DFT results

[HSE06] WRu₃CoSi₅ in P4mm, tetragonal, +2.4% equibiaxial strain in (001), other strain components zero: computed Eg = 0.00 eV
[HSE12] C₂₂F₁₄ in P2₁/c, monoclinic, -2% equibiaxial strain in (010): computed minimum direct energy gap = 1.377 eV, directional harmonic mean hole mass ⟨1/mh*⟩⁻¹ = 3.130 mₑ; vs measured: C22F14 (P21/c): optical gap = 1.78 eV (film, spectroscopic ellipsometry)
[HSE06] Ca5Cd in C2/m (remark: doubtful: it relaxed to a cell whose proportions differ from the given one's by over 8%): bulk modulus B = 19 GPa
[HSE12] SmNiRuGe2 in I-4m2: computed Eg = 0.00 eV
[vdW-DF2] CdCoO2 in P4/mmm: volume per atom = 12.7 Å^3/atom
[r²SCAN] ZrIr₂Co in P4/mmm, tetragonal, -3.6% equibiaxial strain in (100), other strain components zero: density of states within about 0.2 eV of the Fermi energy = 0.723 states/eV per atom, mean Fermi velocity ⟨vF⟩ = 4.587 10⁵ m/s, strain energy per atom = 78.11 meV/atom, avg. in-plane stress (+ = tension) = -26.02 GPa
[r²SCAN] RuCuCo in Pmm2, orthorhombic: theoretical density = 10.05 g/cc, avg. NN distance rNN = 2.477 Å, lattice parameter a = 2.624 Å, unit-cell parameter b = 3.692 Å, lattice constant c = 7.622 Å, average Cu-site bond length (12 nearest neighbors) = 2.582 Å
[r²SCAN] MgIn₂Se₂Te₂ in C2, monoclinic, -1.2% equibiaxial strain in (001): effective mass of electrons = 0.19 mₑ